Calculated properties

[HSE06] PdIn2 (I4/mcm, tetragonal): V/N = 20.6 Å³/atom
[HSE06+D3(BJ)] SbTeI (P3m1, trigonal): V/N = 33.7 Å³/atom; vs experiment: SbTeI (C2/m): volume 34.63 Å³/atom (diffraction)
[r²SCAN-L] Pb2ZrNbO6 (R3m, rhombohedral): V/N = 14.1 Å³/atom
[HSE06] InAl4Sb3As2 (R3m): m_e* = 0.13 m0
[HSE06] ordered Sn0.25Si0.75O2 (Pmmm, orthorhombic): calculated minimum direct band gap = 5.207 eV
[r2SCAN] WTaAl6 (C2/m, monoclinic): formation energy per atom = -0.26 eV/atom
[PBE0] Sr3VPO8 (R3m, rhombohedral), 5 GPa (remark: without LO-TO splitting): ω_max(Γ) = 1072 1/cm
[HSEsol+SOC] HfAlS (P4/nmm): electronic DOS in a window of about ±0.2 eV centered on the Fermi energy = 0.197 states/eV per atom
[PBEsol] Mg3Zr2TiN6 (C2/m, monoclinic): bulk modulus B_0 = 194 GPa
[PET-OMAD-S (machine-learned potential)] Mg2SnSiP4 (I-4): V/N = 22.7 Å³/atom
[PBEsol] Ba4ZnCuO6 (C2/m, monoclinic) (remark: without LO-TO splitting): ω_max(Γ) = 520 1/cm
[HSE06] ordered Sc0.75In0.25N (C2/m, monoclinic): calculated minimum direct band gap = 2.416 eV
[r²SCAN+rVV10] ordered Mg0.4Zn0.6S0.8Se0.2 (Imm2, orthorhombic): hole effective mass m_h* harmonically averaged over directions = 0.596 m0
[HSE06] Rb2HgF5 (P4/mmm): formation energy per atom = -1.94 eV/atom
[r2SCAN] In2GaTe2Se (P-3m1, trigonal), under biaxial strain of -1.5% in the (11-20) plane: calculated E_gap = 0.00 eV
[r²SCAN+D3(BJ)] ZnGaAlO4 (I-4, tetragonal): formation energy per atom = -2.32 eV/atom